monoclinic SiGe5N8 [Cc, #9], -2.4% (001) biaxial strain / HSE06 hybrid DFT / calculated Eg^dir: 4.756 eV
AgLiNb2O6 [R3] / HSE06@PBE / calculated Eg^dir: 4.378 eV
cubic ZrO2 [Fm-3m] / HSE06@PBE / calculated Eg^dir: 5.605 eV [experiment: ZrO2 (monoclinic, P21/c): smallest direct gap 5.3 eV (electron energy loss spectroscopy)]
cubic ZrSrO3 [Pm-3m, #221], 6 GPa / PBE0@PBE / calculated Eg^dir: 6.302 eV
GaB4P5 [Cm], +1.2% biaxial strain in the (001) plane / HSE06@PBE / calculated Eg^dir: 1.365 eV
triclinic Si9Ge3N16 [P1, #1], (100) plane strained biaxially by -1.5%, remaining dimensions unchanged / GFN1-xTB (tight binding) / calculated Eg^dir: 4.442 eV
monoclinic AlGa2PAs2 [Pm, #6] / PBE+D3(BJ) / calculated Eg^dir: 1.147 eV
monoclinic In2HgAs2Br2 [C2, #5], sheared by +3.38% between the [001] and [010] axes / HSE06@PBE / calculated Eg^dir: 1.967 eV